First-principles data

r2SCAN+rVV10 predicts that La<sub>2</sub>O<sub>2</sub>Se(01-11) in P-3m1, No. 164 has a surface energy σ of 0.72 J/m^2. r2SCAN meta-GGA predicts that Sc<sub>2</sub>In<sub>4</sub>O<sub>9</sub> in P-3c1, No. 165 has a net magnetic moment μ of 0.00 Bohr magnetons per atom. r2SCAN+U+rVV10 gives CuMg<sub>2</sub>V<sub>2</sub>O<sub>8</sub> in P2<sub>1</sub>/c, No. 14 an incompressibility of 119 GPa. the study of a defect (r2SCAN, against HSE06's band edges) gives a Cl interstitial defect in ilmenite-type ZnGeO<sub>3</sub> in R-3, No. 148 a formation energy of the defect with the Fermi level at mid-gap, under growth conditions that favour it of 6.04 eV and a formation energy of the interstitial with the Fermi level at midgap, referenced to the pure element of 4.84 eV. HSE06 hybrid DFT gives CsCu<sub>3</sub>O<sub>2</sub> in P-3m1, No. 164 a calculated direct band gap of 3.00 eV and a calculated energy gap including spin-orbit interaction of 2.70 eV. RPBE predicts that the (0001) surface of CuTl2As in R3m (remark: on the second side of (0001), next to As, Cu and Tl) has a dissociative chemisorption energy of O<sub>2</sub> with fragments on neighbouring sites at the RPBE level of -1.89 eV. r2SCAN meta-GGA gives LiCu<sub>15</sub>Zn<sub>8</sub>Ge<sub>8</sub>S<sub>32</sub>(110) in P-4, No. 81 (remark: may be polar) a surface energy σ of 0.61 J/m^2. r2SCAN meta-GGA predicts that Be<sub>2</sub>Si<sub>2</sub>AsP<sub>3</sub> in C2, No. 5 has a density ρ of 2.92 g/cm^3, an energy relative to the most stable decomposition products of 4 meV per atom and a crystal binding energy relative to isolated atoms of 4.15 eV atom⁻¹. r2SCAN+rVV10, with faces that a learned potential relaxed and DFT didn't predicts that defect chalcopyrite ZnIn<sub>2</sub>Te<sub>4</sub> has a nanoparticle formation energy ΔE<sub>f</sub> at a size of 5 nm, using slab models relaxed only with a machine-learned interatomic potential of -0.327 eV atom⁻¹. r2SCAN meta-GGA gives Ti<sub>6</sub>O in P-31c, No. 163 a net magnetic moment μ of 0.00 Bohr magnetons per atom. HSE06 hybrid DFT predicts that ScVO<sub>3</sub> in Pnma, No. 62 has an average volume per atom of 10.3 Å^3/atom. GGA-PBEsol gives Ac<sub>3</sub>P<sub>2</sub>S in Immm, No. 71 a net magnetic moment μ of 0.00 Bohr magnetons per atom. r2SCAN meta-GGA gives Zr<sub>3</sub>GaO(130) in Cmcm, No. 63 (remark: on (130), next to Zr) an E<sub>a</sub>(H<sub>2</sub>* dissociation, r2SCAN) of 0.10 eV and a H<sub>2</sub> dissociation TS energy (r2SCAN) of -0.39 eV. the study of doping limits (r2SCAN+rVV10, against HSE06's band edges) predicts that Sb<sub>4</sub>Te<sub>3</sub>S<sub>3</sub> in Cm, No. 8 has an E<sub>C</sub> − E<sub>F</sub> at the n-type doping limit of 0.19 eV and a p-type pinning energy relative to the VBM of -0.43 eV. r2SCAN meta-GGA predicts that IrAl<sub>2</sub>(112) in Pnma, No. 62 has an electron work function of 4.34 eV. HSE06 hybrid DFT gives NbFeSb half-Heusler a calculated direct band gap of 2.13 eV. r2SCAN+rVV10 gives Sc<sub>6</sub>ZnTe<sub>2</sub>(11-20) in P-62m, No. 189 a surface energy σ of 1.22 J/m^2. r2SCANh predicts that TiBe<sub>16</sub>Ge<sub>7</sub>Si<sub>8</sub>P<sub>32</sub> in I-4, No. 82 has an average volume per atom of 17.1 Å^3/atom. r2SCAN meta-GGA predicts that D019 Co<sub>3</sub>Pt has an incompressibility of 229 GPa. r2SCAN meta-GGA predicts that SrCrF<sub>4</sub> in I4/mcm, No. 140 has a density ρ of 4.07 g/cm^3, an energy relative to the most stable decomposition products of 14 meV per atom and a crystal binding energy relative to isolated atoms of 4.97 eV atom⁻¹. As measured, SrCrF4 (I-4c2) has a density of 4.07 g/cm³ (X-ray density, X-ray diffraction). G0W0@r2SCAN (with r2SCAN's spin-orbit coupling added) predicts that Ag<sub>3</sub>Hg<sub>2</sub>In<sub>3</sub>Te<sub>8</sub> in P-4, No. 81 has a calculated lowest direct energy gap at the G0W0 level including spin–orbit interaction of 0.39 eV and a calculated minimum direct gap minus fundamental gap from G0W0 with spin-orbit coupling of 0.00 eV. PBEsol against the same mixture relaxed again gives Nb<sub>3</sub>WSe<sub>8</sub> in Cm, No. 8 (compare: mixture) an E(compound) − E(competing-phase mixture) in PBEsol of 6 meV per atom. r2SCAN meta-GGA predicts that fluorite CdF<sub>2</sub> in Fm-3m, No. 225 has an average volume per atom of 13.0 Å^3/atom. In experiments on it, the volume is 13.03 Å³/atom (diffraction). r2SCAN meta-GGA gives Hf<sub>2</sub>Cr<sub>2</sub>C<sub>3</sub> in C2/m, No. 12 an elongation of the Wulff shape of 1.02, an ECS flatness of 1.1, an area-weighted mean surface energy from the Wulff construction of 1.947 J/m^2 and an E<sub>form</sub> (5 nm NP) of -0.360 eV atom⁻¹.